Simulation summary

Compound	Space group	Case	Theory	Remark	Result	experimental value
L12 AgCu3	Pm-3m	on the lattice of PdCu3	HSE12s	doubtful: the k-mesh, or the interpolation on it, may be too coarse	N(E) within ~0.2 eV of E$_F$ 0.280 states/eV per atom; Fermi-surface average of v$_F$ 11.12 10⁵ m/s	-
SrLa$_3$Mg$_4$	Cmmm	-	PBEsol	-	volume 31 Å³/atom	-
CsZnAs3O6	R3	-	r²SCAN	-	formation energy from the elements -1.5 eV atom⁻¹	-
LiRhSe$_2$	R$\bar{3}$m	-	LDA	doubtful	average electron effective mass 0.31 m_0	-
Sr₂TiMoO₆	Fm3̄m	-	r²SCAN	-	formation energy from the elements -3.0 eV atom⁻¹	-
C$_2$H$_{10}$N$_2$O$_5$	P2$_1$2$_1$2	P = 8 GPa	PET-MAD-S 1.6+D3(BJ) (machine-learned potential)	-	volume 6 Å³/atom	C2H10N2O5 (P21212) at ambient pressure: volume 8.30 Å³/atom (diffraction)
Pd$_4$NiAgSn$_2$	Pmmm	-	r²SCAN	-	N(E) within ~0.2 eV of E$_F$ 0.439 states/eV per atom	-
Sc$_4$FeAl$_3$	P4/mmm	(001) in-plane biaxial strain of +0.8%	r²SCAN	-	volume 18 Å³/atom	-
Cr$_3$Sn	Pm$\bar{3}$n	-	SOGGA	-	polycrystalline Poisson's ratio ν (Hill average) 0.300; longitudinal wave velocity of the polycrystalline aggregate 6.439 km s⁻¹; isotropic aggregate V$_S$ 3.439 km s⁻¹; θ$_D$ from elastic constants 484.5 K	-
FeRh$_4$ZnPb$_2$	P4/mmm	-	HSE06	doubtful: it includes the strain energy of another functional's geometry	formation energy from the elements -0.3 eV atom⁻¹	-
VCo5Ga6	Immm	-	PBEsol	-	computed electronic band gap 0.0 eV	-
C$_4$H$_4$O$_2$	P$\bar{1}$	P = 1 GPa	GLLB-SC	doubtful	average electron effective mass 3.68 m_0	-
Mn$_5$InAl$_4$	P4/mmm	-	r²SCAN	-	magnetic moment per atom 1.3 μ_B/atom	-
Al$_2$Sn$_2$TeSe	P2/m	-	rev-vdW-DF2	-	volume 31 Å³/atom	-
Mg2LaAs2	P-3m1	-	r²SCAN	-	lattice constant a 4.371 Å; c-axis length 7.267 Å; D$_{calc}$ 4.659 g/cm³; mean NN distance 2.741 Å; shortest La–neighbor distance in the first coordination shell 3.156 Å; first-shell La bond distance (max.) 3.156 Å	-
TiNiGe	P$\bar{6}$2m	P = 10 GPa	N12	-	N(E) within ~0.2 eV of E$_F$ 0.622 states/eV per atom	-
NiGaSi$_2$O$_6$	R3	R3 chemical order, 23% hetero-pairs	HSE06	-	maximum spin magnetic moment on a single atom 1.685 Bohr magnetons	-
Sr$_2$NiO$_3$F	P4/nmm	-	PBEsol	-	volume 13 Å³/atom	-
Ag$_3$BiTe$_4$	C2/m	-	r²SCAN	-	volume 28 Å³/atom	-
Hg$_2$Al$_3$	P$\bar{3}$m1	-	PET-OMAD-S (machine-learned potential)	-	volume 21 Å³/atom	-
Pd$_2$CuAl	Fm$\bar{3}$m	-	PBEsol+DMFT	-	largest long-lived d-shell local moment in the paramagnetic state 0.019 Bohr magnetons; largest unscreened (instantaneous) d-shell local moment 0.661 Bohr magnetons; effective mass enhancement 1.012	-
V4N	Pm-3m	-	r²SCAN	-	N(E) within ~0.2 eV of E$_F$ 1.161 states/eV per atom; elastic stiffness constant C$_{11}$ 242.3 GPa; elastic stiffness constant C$_{12}$ 241.4 GPa; elastic stiffness constant C$_{44}$ -44.45 GPa	-
Ca$_2$CoNi$_3$P$_4$	P$\bar{4}$m2	-	PBEsol	-	lattice constant a 3.883 Å; c-axis length 9.240 Å; D$_{calc}$ 5.233 g/cm³; mean NN distance 2.405 Å	-
Mn6FeCo5	Immm	-	PBEsol	-	N(E) within ~0.4 eV of E$_F$ 0.956 states/eV per atom; spin polarisation of the electronic states near the Fermi level 71.48 %; maximum spin magnetic moment on a single atom 2.618 Bohr magnetons	-